First-principles data

| formula | symmetry | case | method | V/N [Å3/atom] | experiment |
|---|---|---|---|---|---|
| Gd₂Co₉C₆ | No. 191 | - | PBE+U | 10.6 | - |
| ordered Sn₀.₂₅Si₀.₇₅ | No. 10 | - | DFT-PBEsol | 23.1 | - |
| TaNiSi2 | I4/mmm | - | PET-OMat-S (machine-learned potential) | 13.6 | - |
| LaYTe₆ | No. 38 | (001) biaxial strain, ε = -0.5% | PBE+D3(BJ) | 29.8 | - |
| hexagonal MoP | - | (0001) biaxial strain, ε = -0.75% | DFT (LDA) | 13.8 | unstrained MoP (P-6m2): volume = 14.35 Å³/atom (diffraction) |
| CdAuSb | No. 129 | P = 4 GPa | DFT (LDA) | 22.7 | - |
| Li2ScTa | Pmm2 | -0.75% uniaxial strain along [100] | DFT-PBEsol | 18.6 | - |
| Li2BiGaO4 | P-3m1 | - | DFT-r2SCAN | 13.7 | - |